DFT results

LDA predicts that ZnCN2 [P63/mmc, No. 194] has a shear modulus (VRH average) of 28.04 GPa, a VRH Young's modulus of 78.74 GPa, an elastic stiffness constant C11 of 172.6 GPa, an elastic stiffness constant C12 of 79.05 GPa and an elastic stiffness constant C13 of 97.46 GPa.
EAM (force field) gives Fe5PdNi6 [Cmmm, No. 65] a shear modulus (VRH average) of 52.78 GPa, a VRH Young's modulus of 141.0 GPa, a Poisson's ratio (Hill) of 0.336, an aggregate compressional wave velocity VP of 4.928 km s⁻¹, a polycrystalline transverse sound velocity of 2.451 km s⁻¹ and a Debye characteristic temperature from elastic data of 361.5 K.
MACE-MPA-0 (machine-learned potential) predicts that W3Mo4 [Fmm2, No. 42] has a shear modulus (VRH average) of 131.2 GPa, a VRH Young's modulus of 348.4 GPa, a Poisson's ratio (Hill) of 0.327, an aggregate compressional wave velocity VP of 6.035 km s⁻¹, a polycrystalline transverse sound velocity of 3.059 km s⁻¹ and a Debye characteristic temperature from elastic data of 406.7 K.
rVV10 predicts that SbS [P-3m1, No. 164] has a shear modulus (VRH average) of 20.20 GPa, a VRH Young's modulus of 51.69 GPa, an elastic stiffness constant C11 of 86.11 GPa, an elastic stiffness constant C12 of 32.44 GPa, an elastic stiffness constant C13 of 26.40 GPa and an elastic stiffness constant C33 of 39.44 GPa.
SevenNet-0 (machine-learned potential) gives Ni12AlSb3 [P4/mmm, No. 123] (on the lattice of Ni12AlAs3) a shear modulus (VRH average) of 75.21 GPa, a VRH Young's modulus of 207.5 GPa, an elastic stiffness constant C11 of 360.9 GPa, an elastic stiffness constant C12 of 254.0 GPa, an elastic stiffness constant C13 of 248.0 GPa and an elastic stiffness constant C33 of 357.0 GPa.
In the lab, Sn (I41/amd) shows a shear modulus of 18.4 GPa (cast), a Young's modulus of 55 GPa (298 K) and a transverse speed of sound of 1.594 km/s (293 K). In the lab, Sn (beta (white tin), I41/amd) shows a Poisson's ratio of 0.33. In the lab, Sn (phase not stated) shows a longitudinal speed of sound of 3.32 km/s (plate (bulk) velocity). MACE-MPA-0 (machine-learned potential) gives fcc Sn a shear modulus (VRH average) of 7.49 GPa, a VRH Young's modulus of 21.43 GPa, a ΔE (vs. I4/mmm phase) of -14.36 meV/atom, a Poisson's ratio (Hill) of 0.430, an aggregate compressional wave velocity VP of 2.909 km s⁻¹ and a polycrystalline transverse sound velocity of 1.022 km s⁻¹.
PBEsol gives Ba4Al6O12Te [I-43m, No. 217] a shear modulus (VRH average) of 39.46 GPa, a VRH Young's modulus of 102.8 GPa, an elastic stiffness constant C11 of 125.1 GPa, an elastic stiffness constant C12 of 67.18 GPa and an elastic stiffness constant C44 of 48.55 GPa.
Measurements on BaZrO3 (Pm-3m) find a shear modulus of 103 GPa (cubic perovskite) and a Young's modulus of 240.5 GPa (polycrystal, 96% dense, 298 K). r2SCAN gives cubic perovskite BaZrO3 a shear modulus (VRH average) of 101.0 GPa, a VRH Young's modulus of 251.2 GPa, an elastic stiffness constant C11 of 321.4 GPa, an elastic stiffness constant C12 of 84.88 GPa and an elastic stiffness constant C44 of 90.81 GPa.
PET-OMat-S (machine-learned potential) gives Ca8Ni3Pt [Pm, No. 6] a shear modulus (VRH average) of 14.31 GPa, a VRH Young's modulus of 36.11 GPa, a Poisson's ratio (Hill) of 0.262, an aggregate compressional wave velocity VP of 3.675 km s⁻¹, a polycrystalline transverse sound velocity of 2.087 km s⁻¹ and a Debye characteristic temperature from elastic data of 224.5 K.
PBEsol predicts that ordered Mg0.4Hg0.4Zn0.2Se [Imm2, No. 44] (on the lattice of Mg2Cd2ZnSe5) has a shear modulus (VRH average) of 15.76 GPa, a VRH Young's modulus of 43.12 GPa, a Poisson's ratio (Hill) of 0.368, an aggregate compressional wave velocity VP of 3.618 km s⁻¹ and a polycrystalline transverse sound velocity of 1.652 km s⁻¹.
PET-OMat-S+D3(BJ) (machine-learned potential) predicts that AlGaN2 [P3m1] has a shear modulus (VRH average) of 117.5 GPa, a VRH Young's modulus of 292.3 GPa, an elastic stiffness constant C11 of 366.9 GPa, an elastic stiffness constant C12 of 123.4 GPa, an elastic stiffness constant C13 of 87.10 GPa and an elastic stiffness constant C33 of 381.3 GPa.
PET-OMat-S (machine-learned potential) gives Sn3GeSi2 [C2221] a shear modulus (VRH average) of 32.68 GPa, a VRH Young's modulus of 79.96 GPa, a Γ-point frequency of the computational cell's topmost phonon branch of 328.1 1/cm, a configurational energy (I-4m2 ordering taken as zero) of -0.683 meV/atom, a Poisson's ratio (Hill) of 0.223 and an empirical Vickers hardness estimate of 4.935 GPa.
PET-OMAD-S (machine-learned potential) predicts that HfZr2Pt4Sb4 [I-42m] has a shear modulus (VRH average) of 44.26 GPa, a VRH Young's modulus of 117.6 GPa, an elastic stiffness constant C11 of 160.8 GPa, an elastic stiffness constant C12 of 91.88 GPa, an elastic stiffness constant C13 of 91.29 GPa and an elastic stiffness constant C33 of 155.3 GPa.
MACE-MPA-0 (machine-learned potential) predicts that Pd6Au5In [P2/m] (on the lattice of Pd6Au5Ag) has a shear modulus (VRH average) of 41.53 GPa, a VRH Young's modulus of 113.6 GPa, a Poisson's ratio (Hill) of 0.367, an aggregate compressional wave velocity VP of 3.715 km s⁻¹, a polycrystalline transverse sound velocity of 1.700 km s⁻¹ and a Debye characteristic temperature from elastic data of 223.0 K.
SevenNet-l3i5 (machine-learned potential) predicts that ScGaBr6 [Fm-3m] has a shear modulus (VRH average) of 12.08 GPa, a VRH Young's modulus of 31.78 GPa, an elastic stiffness constant C11 of 56.03 GPa, an elastic stiffness constant C12 of 14.89 GPa, an elastic stiffness constant C44 of 8.34 GPa and a Poisson's ratio (Hill) of 0.315.
SevenNet-0+D3(BJ) (machine-learned potential) gives ordered Cd0.25Zn0.75O [R-3m, No. 166] a shear modulus (VRH average) of 45.29 GPa, a VRH Young's modulus of 125.1 GPa, an elastic stiffness constant C11 of 241.8 GPa, an elastic stiffness constant C12 of 151.1 GPa, an elastic stiffness constant C13 of 134.3 GPa and an elastic stiffness constant C33 of 262.6 GPa.
EAM (force field) gives Co2Pt2Ni [Imm2] a shear modulus (VRH average) of 55.61 GPa, a VRH Young's modulus of 152.8 GPa, a Poisson's ratio (Hill) of 0.374, an aggregate compressional wave velocity VP of 4.280 km s⁻¹, a polycrystalline transverse sound velocity of 1.921 km s⁻¹ and a Debye characteristic temperature from elastic data of 278.1 K.
PET-OMat-S (machine-learned potential) predicts that HfCuSi [P63/mmc, No. 194] has a shear modulus (VRH average) of 74.23 GPa, a VRH Young's modulus of 188.9 GPa, an elastic stiffness constant C11 of 281.3 GPa, an elastic stiffness constant C12 of 79.07 GPa, an elastic stiffness constant C13 of 115.5 GPa and an elastic stiffness constant C33 of 134.4 GPa.
SevenNet-l3i5 (machine-learned potential) gives Cu3Se2 [R32, No. 155] a shear modulus (VRH average) of 22.22 GPa, a VRH Young's modulus of 60.20 GPa, an elastic stiffness constant C11 of 114.1 GPa, an elastic stiffness constant C12 of 63.62 GPa, an elastic stiffness constant C13 of 49.04 GPa and an elastic stiffness constant C33 of 83.34 GPa.
MACE-MPA-0 (machine-learned potential) predicts that RuCo2NiIrAl5 [Amm2, No. 38] has a shear modulus (VRH average) of 104.8 GPa, a VRH Young's modulus of 267.6 GPa, a Poisson's ratio (Hill) of 0.277, an aggregate compressional wave velocity VP of 6.530 km s⁻¹, a polycrystalline transverse sound velocity of 3.627 km s⁻¹ and a Debye characteristic temperature from elastic data of 516.8 K.
PET-OMat-S+D3(BJ) (machine-learned potential) predicts that GaAlSe3 [Cmc21] has a shear modulus (VRH average) of 21.21 GPa, a VRH Young's modulus of 53.54 GPa and a Poisson's ratio (Hill) of 0.262.
PBEsol gives CsCuC2 [P42/mmc, No. 131] a shear modulus (VRH average) of 12.01 GPa, a VRH Young's modulus of 31.71 GPa, an elastic stiffness constant C11 of 154.4 GPa, an elastic stiffness constant C12 of 3.93 GPa and an elastic stiffness constant C13 of 8.03 GPa.
PBEsol predicts that B2AsSb [R3m] has a shear modulus (VRH average) of 101.2 GPa, a VRH Young's modulus of 236.6 GPa, an elastic stiffness constant C11 of 261.5 GPa, an elastic stiffness constant C12 of 50.75 GPa and an elastic stiffness constant C13 of 39.47 GPa.
SevenNet-l3i5 (machine-learned potential) predicts that HfVCSi [R3m, No. 160] has a shear modulus (VRH average) of 74.28 GPa, a VRH Young's modulus of 198.2 GPa, an elastic stiffness constant C11 of 291.9 GPa, an elastic stiffness constant C12 of 144.3 GPa, an elastic stiffness constant C13 of 152.5 GPa and an elastic stiffness constant C33 of 312.8 GPa.